When AlSb (F-43m) is measured, the shear modulus is 31.9 GPa and the Young's modulus is 79.4 GPa (zincblende, isotropic polycrystal average). r2SCAN+rVV10 predicts that AlSb [F-43m] has a shear modulus of 32 GPa and a Young's modulus of 81 GPa. the study of adsorption in BEEF-vdW (on RPBE's structures) gives the (001) surface of Cu12Ga3Ge [Pmm2] (slab: large) a spread of the adsorption energy of COOH over BEEF-vdW's ensemble of 0.19 eV, a spread of the adsorption energy of HCOO over BEEF-vdW's ensemble of 0.25 eV and a spread of the adsorption energy of COOH less that of HCOO over BEEF-vdW's ensemble of 0.14 eV. the study of a defect (r2SCAN, against HSE06's band edges) predicts that a niobium dopant on a boron site (Nb_B) in NaB3 [P4/mbm, tetragonal] has a defect's formation energy in mid-gap, under the growth that favours it of 7.38 eV and a defect's formation energy in mid-gap on its cheapest site, under the growth that favours it of 7.38 eV. When Bi4Te3 (R-3m) is measured, the density is 8.45 g/cm³ (pilsenite). r2SCAN+rVV10 predicts that pilsenite (Bi4Te3) has a density of 8.32 g/cm³, an energy above competing phases of -8 meV/atom, a cohesive energy of 2.71 eV/atom and a states at Fermi level of 0.02 per eV per atom.